| compound | space group | case | method | remark | result | measured |
|---|---|---|---|---|---|---|
| Cd₃PSb | P3m1 | at 2 gigapascals | DFT-PBEsol | - | volume per atom 22.8 Å^3/atom | - |
| TaMnPb2Si2 | C2/m | - | SCAN | - | magnetic moment 0.59 μB/atom | - |
| SV | Cmcm | - | RPBE | doubtful: a missing or small moment may come from starting with too little spin, or none | heat of formation -0.84 eV/atom | SV (phase not stated): formation enthalpy = -45 kcal/mol, or -0.976 eV/atom (298 K) |
| Mo₅W | C2/m | biaxially strained by +2% in the (100) plane | DFT (r2SCAN) | - | lattice constant a 9.399 Å; length of lattice vector b 4.558 Å; cell length c 5.576 Å; density ρ 11.40 g/cc; average nearest-neighbor distance 2.692 Å; shortest W nearest-neighbour distance 2.699 Å | - |
| Ge₂NiPd₃Si₂ | Pm | biaxially strained by +1% in the (001) plane | DFT-PBE | - | density of states within about 0.2 eV of the Fermi energy 0.256 states/eV per atom; strain-induced change in total energy 1.797 meV/atom; mean in-plane stress (negative in compression) 1.831 GPa | - |
| TaW₃ | Ama2 | - | DFT (r2SCAN) | - | volume per atom 16.7 Å^3/atom | - |
| HgSb₂Si | R3m | - | DFT-PBE | - | volume per atom 32.2 Å^3/atom | - |
| CoNi3Si8 | Pmmm | - | PET-MAD-S 1.6 (machine-learned potential) | - | softest optical mode frequency at q = 0 (negative if unstable) 143.8 cm⁻¹ | - |
| Cs₂I₆Sn double perovskite | - | +2% axial strain in the [001] direction | DFT (r2SCAN) | - | volume per atom 46.4 Å^3/atom | unstrained Cs2I6Sn (Fm-3m): volume = 43.67 Å³/atom (293 K, diffraction) |
| L12 Fe₃Ga | Pm-3m | +3% axial strain in the [001] direction | DFT-PBE | - | density of states within about 0.2 eV of the Fermi energy 0.426 states/eV per atom; average band velocity magnitude at EF 2.906 10⁵ m/s; spin polarisation in the vicinity of the Fermi level -38.85 %; largest on-site spin moment 2.394 μB | unstrained Fe3Ga (Fm-3m): ordered moment = 1.5 μB (for Fe, 298 K, site A) |
| Cr₂LaO₆Y | R3 | -1% axial strain in the [0001] direction | DFT-PBEsol | - | magnetic moment 0.00 μB/atom | - |
| monoclinic ClKO₃ | P2₁/m | strained +2.25% in shear between [100] and [010] | r2SCAN+D4 | - | softest optical mode frequency at q = 0 (negative if unstable) 56.64 cm⁻¹; mean clamped-ion dielectric constant 2.267; static refractive index n(0) averaged over directions 1.506 | unstrained ClKO3 (monoclinic, P21/m): refractive index = 1.409 (at 589 nm, lower of two listed indices) |
| BaO₆Ru₂Sr | P4/mmm | +2% axial strain in the [110] direction | DFT-PBE | - | magnetic moment 0.38 μB/atom | - |
| AlGaO₃ | Cm | - | PET-MAD-S 1.6 (machine-learned potential) | - | volume per atom 9.9 Å^3/atom | - |
| F₃Lu | Pm-3m | - | DFT-PBEsol | - | volume per atom 19.2 Å^3/atom | - |
| AsOZr₂ | R-3m | at 7.5 gigapascals | LAK | - | average band velocity magnitude at EF 4.792 10⁵ m/s | - |
| Cs2AgInCl6 double perovskite | Fm-3m | +4.5% biaxial strain in the (001) plane, other dimensions held | DFT-PBEsol | - | CBM effective mass 0.35 mₑ | - |
| CoCu | Pmmn | constrained to the PtCu lattice | RPBE | - | density of states within about 0.2 eV of the Fermi energy 1.012 states/eV per atom; spin polarisation in the vicinity of the Fermi level -68.15 %; largest on-site spin moment 1.802 μB | - |
| Li₂S | Fm-3m | at 4 gigapascals | PET-OMat-S+D3(BJ) (machine-learned potential) | - | volume per atom 13.3 Å^3/atom | Li2S (Fm-3m) at ambient pressure: volume = 15.62 Å³/atom (diffraction) |
| Au₄Mn | I4/m | - | DFT (LDA) | doubtful: it relaxed to a cell whose proportions differ from the given one's by over 8% | volume per atom 16.1 Å^3/atom | - |
| CuInSiO4 | I212121 | - | MACE-MPA-0 (machine-learned potential) | doubtful: it relaxed to a cell whose proportions differ from the given one's by over 8% | softest optical mode frequency at q = 0 (negative if unstable) -72.69 cm⁻¹ | - |
| ordered SnS₁.₅Se₀.₅ | P3m1 | biaxially strained by +0.5% in the (0001) plane | optB88-vdW | - | volume per atom 24.8 Å^3/atom | - |
| C14 ZrMn2 | P63/mmc | - | PET-OMat-S (machine-learned potential) | - | volume per atom 14.4 Å^3/atom | - |
| RbFeTe2 | C2/c | - | DFT (r2SCAN) | - | magnetic moment 0.00 μB/atom | - |